DFT results

We ran r²SCAN+rVV10 on CaAlSiH [P3m1] and found that its V/N is 17.3 Å³ per atom.
When MnV5O6 [Pmm2] is calculated with r²SCAN+U, the net spin moment is 0.00 μB per atom.
We ran r2SCAN on YMn8Ga4 [I-4m2] and found that its V/N is 15.9 Å³ per atom.
When RbSbO3 [R-3] is calculated with optB86b-vdW, the ΔE_f is -1.70 eV per atom.
We ran r²SCAN+rVV10 on ordered Sn0.5Ge0.5Se [Pmc2_1] and found that its volumetric mass density is 5.73 g/cm³, its ΔE vs. competing phases is 21 meV/atom and its cohesive energy (E_coh) is 3.57 eV per atom.
When Cr(OH)2 [C2/m] is calculated with r2SCAN, the calculated E_g is 1.72 eV.
We ran r2SCAN on LiMgPdSn-type MnCoNiGa and found that its net spin moment is 1.26 μB per atom. When MnCoNiGa (F-43m) is measured, the saturation moment per atom is 1.117 μB (5 K, SQUID magnetometry).
When double perovskite Ba2CaMoO6 is calculated with r²SCANh, the calculated E_g is 3.32 eV.
We ran HSEsol on RbCu2Br3 [Cmcm] and found that its net spin moment is 0.00 μB per atom.
When tricalcium magnesium disilicate (Ca3MgSi2O8) [P2_1/c] is calculated with r2SCAN, the volumetric mass density is 3.33 g/cm³, the ΔE vs. competing phases is 17 meV/atom and the cohesive energy (E_coh) is 6.11 eV per atom. In experiments on it, the density is 3.33 g/cm³ (merwinite).
When ZrP2S6 [P4_2/m] is calculated with r²SCAN+rVV10, the net spin moment is 0.00 μB per atom.
We ran r2SCAN on U2ReOs [Pmm2] (remark: the magnetic order is undecided) and found that its net spin moment is 0.27 μB per atom.
We ran r²SCAN+U on ScCrTi2O6 [P1] and found that its largest atomic magnetic moment is 2.42 μB, its μ_0M_s is 0.00 T and its energy of the lowest non-ferromagnetic order relative to the ferromagnetic state is -24 meV per magnetic atom.
When uraninite (uranium dioxide) is calculated with r²SCAN+U, the V/N is 13.8 Å³ per atom. In experiments on it, the volume is 13.63 Å³/atom (diffraction).
When ordered Hg0.8Cd0.2O [C2] is calculated with HSE06+D3, the calculated direct band gap is 1.69 eV.
When Cu2MnF6 [P2_1/c] is calculated with r2SCAN, the calculated E_g is 0.00 eV.
When orthorhombic perovskite sodium tantalate [Pnma] is calculated with r2SCAN, the net spin moment is 0.00 μB per atom.
We ran r2SCAN on UNpWB6 [P6mm] and found that its largest atomic magnetic moment is 2.46 μB, its μ_0M_s is 0.00 T, its Fermi-level spin polarization magnitude is 0.0 % and its energy of the lowest non-ferromagnetic order relative to the ferromagnetic state is -8 meV per magnetic atom.
When Ti3B4C [R-3m] is calculated with PBE, the net spin moment is 0.00 μB per atom.
When BiOsSe [P2_1/c] is calculated with r²SCAN+rVV10, the V/N is 21.1 Å³ per atom.
When Li3BeZn2As3 [P3m1] is calculated with r2SCAN, the net spin moment is 0.00 μB per atom.
We ran r2SCAN on Mn4OF6 [P4_2/nmc] and found that its net spin moment is 0.00 μB per atom.
When UBe2Ge2 [I4/mmm] is calculated with PBE, the net spin moment is 0.45 μB per atom.
We ran r2SCAN on BaBe3O4 [P6_322] and found that its modulus of rigidity (G) is 81 GPa and its tensile modulus is 205 GPa.
We ran PBE on ZnIrF7 [C2/m] and found that its ΔE_f is -1.73 eV per atom.
When ThCoIrSi2 [P4/nmm] is calculated with r2SCAN, the modulus of rigidity (G) is 65 GPa and the tensile modulus is 175 GPa.
When VTcB2 [Imma] is calculated with the RPA on formation and cohesion (on PBEsol's orbitals), the compound formation energy from RPA total energies is -0.62 eV per atom and the cohesive energy in the random-phase approximation is 6.33 eV per atom.
When silver oxide (Ag2O) [P3_121] is calculated with PBE, the ΔE_f is 0.01 eV per atom. In the lab, Ag2O (Pn-3m) shows a formation enthalpy of -30.6 kJ/mol, or -0.106 eV/atom (298 K).
When MnGeO4 [I4_1md] is calculated with a study of an altermagnet's splitting in HSE06 (with r²SCAN+U's k-mesh correction) (remark: from a coarse k-mesh), the HSE06-calculated average altermagnetic (AM) splitting of opposite-spin bands is 0.043 eV.
We ran r²SCAN+rVV10 on ordered BiI1.5Cl1.5 [F222] and found that its ΔE_f is -0.84 eV per atom.
When Ti5In [Cmmm] is calculated with r2SCAN, the volumetric mass density is 5.44 g/cm³ and the DOS at the Fermi level is 0.70 per eV per atom.
When VCl2F2 [P2/c] is calculated with r²SCAN+rVV10, the net spin moment is 0.20 μB per atom.